GaAs (gallium monoarsenide) (No. 216), arsenic recoil atom, 4-fold coordinated by Ga, 144 atoms in the cell, 0 K, knock-on direction ≈3° from [111] and 68° from an outward bond vector, Ga atom 4.2 Å ahead and 2.1 Å off that line, one run with recoil energy 11.9 eV | RPBE on r2SCAN geometries (remark: not checked against measurements) | stored defect energy after relaxation: 5.77 eV
H atom transfer from adsorbed SiH3 to the Si-terminated (112) surface of tetragonal WSi2, leaving SiH2* | rev-vdW-DF2 (remark: not checked against measurements) | ΔE_rxn (species adsorbed separately): -0.42 eV
a-SiO2 functionalized with OH at 4.1 groups/nm², N atom (bonded to 2 C and Al) of intact adsorbed Al(NMe2)3, θ = 0.69 nm⁻² | r2SCAN ΔSCF on r2SCAN+rVV10 geometries (remark: not checked against measurements; one small patch, and a learned potential made the glass; the surface is metastable, as it has a lower form; at best metastable, as a reacted form is lower) | N 1s core-level shift vs. N bonded to 2 C and Al in gaseous tris(dimethylamido)aluminum: -0.13 eV | initial-state part of the N 1s shift (relative to N bonded to 2 C and Al in gaseous Al(NMe2)3): 0.47 eV | final-state (screening) part of the N 1s shift (relative to N bonded to 2 C and Al in gaseous Al(NMe2)3): -0.60 eV
an isolated pair of neutral Al and Ar atoms, lowest electronic state found, classical scattering by the repulsive part of the potential, by centre-of-mass energy | scalar-relativistic CCSD(T) (remark: not checked against measurements) | diffusion cross-section Q⁽¹⁾ at E = 100 eV: 3.28 Å² | diffusion cross-section Q⁽¹⁾ at E = 300 eV: 1.67 Å² | diffusion cross-section Q⁽¹⁾ at E = 1000 eV: 0.737 Å²
clean (0001) facet of α-Al2O3, ligand transfer O* + Hhfac → O-H* + hfac*, which hands hfac to a top Al atom (originally bonded to 3 O), 1.37 nm² supercell | HSE06-D3(BJ)//r2SCAN+rVV10 (remark: not checked against measurements) | reaction energy from the separated reactants to the product: -2.00 eV | reaction energy (from the separated reactants to the product, in the surface's lowest form found): -3.02 eV
O-deficient site (V_O) with added F close to the a-Al2O3/a-In3GaZn2O8 interface, in the amorphous Al2O3, 5.2 Å away from interface 1 | r2SCAN meta-GGA (remark: one site in one model; a nearby site is lower; a lower state of another sort isn't counted; a lower structure may be missing; not checked against measurements) | DFT reaction energy of passivation against F2 molecules, EF at mid-gap in amorphous In3GaZn2O8 (negative values exothermic): -4.23 eV | defect passivation energy using HF precursor, 1/2 H2 released, mid-gap Fermi level of amorphous In3GaZn2O8 (negative = energy released): -1.41 eV
regular Al-O bond near the interface of Al2O3 on GaN(0001), 1.6 Å into the amorphous Al2O3 from interface 1, the Ga face, (0001), of GaN against Al2O3, total charge 0, reaction: among the atoms of Al-O + H2, a step that breaks Ga-O, O-Al and H-H and forms Ga-H and O-H | HSE06 hybrid DFT (remark: one path at one site in one model; not checked against measurements) | EIS relative to neutral site + H2(g): 0.93 eV | EFS − E(site⁰) − E(H2, gas): 1.32 eV
solid Ni(S2CNEt2)2, molecular solid, space group: P21/c, formula units per primitive cell: 2 | r2SCAN-D4//rev-vdW-DF2 (remark: the same calculation in rev-vdW-DF2 missed its lab check on differences between like compounds) | E_sub (no ZPE or thermal corrections): 153.7 kJ/mol | molar sublimation enthalpy Δ_subH_m(298 K): 150.5 kJ/mol | D4 dispersion contribution to the static sublimation energy: 82.4 kJ/mol
F on O's site in amorphous Ga2O3, at an O site originally bonded to Ga at 1.84 Å, Ga at 1.84 Å, Ga at 1.91 Å | DD-PBE0 (remark: a learned potential made the glass; not checked against measurements; one site in one model; may include the glass's own relaxation; the ion has left its site, so it's more like an interstitial near a neutral vacancy) | (+1/−1) transition level below the conduction band: 0.95 eV
gas-phase reaction MoOF4 + Si(OSiH3)3 → MoOF3 + SiF(OSiH3)3, second reactant: a molecular model of an E′ centre, which is a threefold Si with an unpaired electron; surface modeled: silica | PBE0-D3(BJ)//ωB97X-D3(BJ) (remark: not checked against measurements) | ΔH_rxn at 298 K: -243.1 kJ/mol
low-density a-InGaZnO4 (ρ = 4.75 g/cm³), O atom (bonded to 2 In and 1 Zn; 3.01 Å from the defect) at an O vacancy holding one H (charge +1; as H on metal; the missing O was bonded to 2 In and 1 Ga; nearest metals Ga at 1.9 Å, In at 2.1 Å, In at 2.5 Å, Ga at 3.3 Å and In at 3.7 Å) | r2SCAN meta-GGA (remark: not checked against measurements; a learned potential made the glass; without the cell's charged background, about 0.2 eV higher per unit of positive charge; with the core hole its sign may differ) | initial-state O 1s core-level shift (CLS) from the mean O binding energy in the defect-free film: 0.20 eV | ΔEB(O 1s, initial state) with respect to the same site in the defect-free cell: 0.43 eV
polar o-ZrO2 with 3.12% of the cations replaced by Ca and 1.56% of the O sites left vacant as compensation, (111) film with εxx = εyy = -3% in the film plane, one Zr31CaO63 SQS supercell, homogeneous reversal via space group Pbcm, O atoms traversing the cation planes | r2SCAN+rVV10 | anion switching displacement relative to the cations (mean): 0.669 Å | anion effective charge Z_eff averaged over its displacement: -1.99 e
gas-phase dissociation Ta(NEt)H3 → Ta(NEt)H2 + H | r2SCAN-D4//ωB97X-D3(BJ) (remark: not checked against measurements) | bond strength (BDE, 0 K): 3.33 eV
amorphous In-Ga-Zn oxide (In:Ga:Zn = 1:1:4), Zn atom (bonded to 4 O; 3.63 Å from the defect) at an O vacancy holding one H (charge -1; as H on metal; the missing O was bonded to 4 Zn; nearest metals Zn at 1.9 Å, Zn at 2.1 Å, Zn at 2.1 Å, Zn at 2.8 Å and Zn at 3.0 Å) | r2SCAN meta-GGA (remark: not checked against measurements; a learned potential made the glass; it may ionize in a larger cell; metals trap two of the electrons, and in HSE06 such forms are almost never as stable as charge +1; without the cell's charged background, about 0.2 eV higher per unit of positive charge; with the core hole its sign may differ) | initial-state Zn 1s core-level shift (CLS) from the mean Zn binding energy in the defect-free film: 0.10 eV | ΔEB(Zn 1s, initial state) with respect to the same site in the defect-free cell: 0.07 eV
CuAu-type In0.5Ga0.5As, Si_In, In and Ga in alternate (001) planes (the real alloy is mostly random), charge +1, atom: Si with 4 As at 2.41 Å, part of the defect | r2SCAN ΔSCF (remark: such values missed their lab check; one k-point can split like atoms by about 0.3 eV; the frozen core may make Si's shifts 10 to 20% too large) | ΔEB(Si 2p) relative to Si_Ga (q = +1): -0.09 eV | initial-state contribution to the Si 2p core-level shift relative to substitutional Si on the Ga site in charge state +1: -0.08 eV | core-hole screening contribution to the Si 2p binding-energy shift with respect to substitutional Si_Ga with charge +1: -0.01 eV
InAs (F-43m) with Si on 6.25% of the In sites (1.1×10²¹ cm⁻³), periodic array of neutral dopants, at the undoped r2SCAN+rVV10 lattice, no spin-orbit coupling | HSE06 on r2SCAN geometries (remark: this method missed its lab check; the sampled k-points may miss some valleys) | EF − E_VBM: 1.727 eV | blue shift of the absorption edge: 1.463 eV | electron optical effective mass: 0.255 m₀ | ħω_p: 2.45 eV
In2O3 in the amorphous phase, In atom (bonded to 5 O; 3.28 Å from the defect) at an O vacancy holding one H (charge -1; as H on metal; the missing O was bonded to 3 In; nearest metals In at 2.1 Å, In at 2.4 Å, In at 2.5 Å, In at 3.2 Å and In at 3.6 Å) | HSE06 on r2SCAN geometries (remark: such values missed their lab check, which had only other elements; a learned potential made the glass; it may ionize in a larger cell; metals trap two of the electrons, and in HSE06 such forms are almost never as stable as charge +1; includes a lasting rearrangement of the glass) | nuclear quadrupole interaction constant C_Q(¹¹⁵In): -146 MHz
polar orthorhombic (Pca21) ZrO2, (111)-oriented film, +2% biaxial strain | r2SCAN meta-GGA (remark: not checked against measurements) | computed bandgap: 4.41 eV
dissociation of gaseous InF2(NH2) into InF2 and NH2 | PBE0-D3(BJ)//ωB97X-D3(BJ) (remark: not checked against measurements) | bond strength (BDE, 0 K): 2.75 eV
bare Mo(110), reaction SiMe(NMe2)3 → C7H20N3Si* + H* (by C-H scission; SiMe(NMe2)3 = tris(dimethylamino)(methyl)silane), 1.12 nm² cell | rev-vdW-DF2//r2SCAN+rVV10 (remark: r2SCAN+rVV10 missed its lab check on barriers) | activation barrier from the adsorbed state: 0.39 eV | apparent activation energy relative to the separated reactants: -1.06 eV
a-Ga-Zn-O (cation ratio Ga:Zn = 5:1), H atom (neighbours Ga at 1.65 Å (which has 3 O), Ga at 1.97 Å (4 O); nearest O at 2.53 and 2.53 Å) at an O vacancy holding one H (charge 0; as H on metal; the missing O was bonded to 2 Ga and 1 Zn; nearest metals Ga at 1.8 Å, Zn at 2.0 Å, Ga at 2.2 Å, Ga at 2.6 Å and Ga at 2.8 Å) | LAK on r2SCAN geometries (remark: not checked against measurements; a learned potential made the glass; this form is never the stable one in HSE06) | isotropic part of the ¹H hyperfine tensor: 110 MHz | smallest-magnitude eigenvalue of the ¹H hyperfine matrix: 105 MHz | A_mid(¹H) (hyperfine principal value of intermediate magnitude): 108 MHz | ¹H hyperfine coupling tensor principal component (largest in magnitude): 117 MHz
gas-phase reaction Ni(CO)3(NCMe) → Ni(CO)2(NCMe) + CO, NCMe: acetonitrile | a collision-limit estimate on CCSD(T)//PBE0-D3(BJ) (remark: not checked against measurements) | common logarithm of an upper bound on the high-pressure-limit rate constant in s⁻¹ at 200 °C: 5.3 | common logarithm of an upper bound on the high-pressure-limit rate constant in s⁻¹ at 300 °C: 7.6 | common logarithm of an upper bound on the high-pressure-limit rate constant in s⁻¹ at 400 °C: 9.2
diamond (carbon), Cd_C, charge state +1, 3 unpaired electrons, free-carrier scattering neglected, defect concentration 1 × 10²⁰ cm⁻³ | PBEsol (partly with r2SCAN force constants) + T-matrix and Boltzmann transport (remark: the same calculation in r2SCAN missed its lab check on dopants that give free carriers; leaves out scattering by the defect's spin or reorientation; from a small supercell, whose images affect the defect strongly) | mean phonon scattering rate at 4 THz due solely to defect-induced IFC changes: 0.48 ns⁻¹ | mean phonon scattering rate at 6 THz due solely to defect-induced IFC changes: 2.6 ns⁻¹ | mean phonon scattering rate at 8 THz due solely to defect-induced IFC changes: 10 ns⁻¹ | mean phonon scattering rate at 12 THz due solely to defect-induced IFC changes: 260 ns⁻¹ | mean phonon scattering rate at 16 THz due solely to defect-induced IFC changes: 140 ns⁻¹ | mean phonon scattering rate at 24 THz due solely to defect-induced IFC changes: 100 ns⁻¹
Rh (elemental rhodium) (No. 225) | r2SCAN meta-GGA | V/N: 13.8 Å3/atom [observed: volume 13.75 Å³/atom (diffraction)]
bare Cu(111), reaction [C5H9O2]* + Ru(tmm)(CO)3 → [C5H9O2]Ru(tmm)(CO)2* + CO (Ru(tmm)(CO)3 = tricarbonyl(trimethylenemethane)ruthenium) at a full inhibitor layer of pivalic acid (bound by tBuCOOH → C5H9O2* + ½ H2; 3.4 per nm²), 1.48 nm² cell, gas at 10 Pa | transition-state theory on rev-vdW-DF2//r2SCAN+rVV10 (remark: not checked against measurements; a higher saddle may lie on the way; an unconfirmed saddle; with estimated vibrations) | base-10 logarithm of the unimolecular rate constant from the adsorbed state in s⁻¹ at 250 °C: -15.0
polar orthorhombic (Pca21) Hf0.5Zr0.5O2 with Ce on 18.8% of the cation sites, stress-free, one quasi-random Hf13Zr13Ce6O64 cell, single domain, axis 1 the long one and 3 along the polarization as counted from fluorite | DFT-LDA (remark: not checked against measurements) | piezoelectric coefficient d33: -3.0 pm/V | piezoelectric coefficient d31: 1.0 pm/V | piezoelectric coefficient d32: -2.0 pm/V | piezoelectric coefficient d15: 0.2 pm/V | piezoelectric coefficient d24: 10.0 pm/V | effective piezoelectric coefficient d33,f of a clamped film along c: -3.50 pm/V
Ru(0001), with a full layer of H in fcc hollows, surface Ru atom (bonded to H and 9 Ru, and to O of the adsorbate; level with the adsorbate-free surface's top heavy atom) beside intact adsorbed O3, coverage 0.99 per nm² | r2SCAN ΔSCF on r2SCAN+rVV10 geometries (remark: at best metastable, as a reacted form is lower; a bond of the surface opens) | EB(Ru 3d5/2) (EF = 0, calibrated to one experimental line): 280.08 eV | Ru 3d5/2 binding energy shift relative to the substrate peak: 0.08 eV | Ru 3d5/2 initial-state shift vs. the substrate line: 0.12 eV | screening component of the substrate-referenced ruthenium 3d5/2 binding-energy shift: -0.04 eV
CoAl (cobalt monoaluminide) (No. 221), (110) APB, 1/2[1-11] shift, after a sideways translation away from the ideal geometry | PBEsol on r2SCAN geometries (remark: the same calculation in r2SCAN missed its lab check) | planar fault energy: 1076 mJ/m²
ferroelectric orthorhombic (Pca2_1) HfO2 (001) film sandwiched between short-circuited NiO2-terminated LaNiO3(001) electrodes, 8 cation planes thick, cubic perovskite LaNiO3 strained to fit the film, abrupt single-domain model, polarization counted from cubic fluorite | LDA on r2SCAN+rVV10 geometries (remark: not checked against measurements; the electrode is strained by up to 6.6%; an electrode reconstructed; a band edge is near the Fermi level in r2SCAN+rVV10, so carriers may spill into the film) | E⊥ in the film (normal to the film plane, negative if opposing P): -1.1 MV/cm
a 3-layer stack of WS2 in AbA BcB AbA stacking, sites lettered from the bottom, anions in capitals | DFT-LDA (remark: not checked against measurements; the LDA lacks long-range dispersion) | interlayer binding energy per van der Waals gap: 12.13 meV/Å^2
reaction Mo((CH3)3CN)(N(CH3)2)2* → Mo(N(CH3)2)2* + (CH3)3CN* on Si-terminated hexagonal MoSi2(10-11) | rev-vdW-DF2 (remark: this method missed its lab check; the saddle has no imaginary mode on a rigid slab) | ETS − EIS, with the adsorbed reactant as initial state: 0.41 eV
Pd15P2 (No. 148) | RPBE//rev-vdW-DF2 (remark: not checked against measurements; counts from a falsely ferromagnetic state of an element) | formation enthalpy at 298 K including harmonic vibrational contributions, with solid Pd and black phosphorus as reference states: -0.261 eV per atom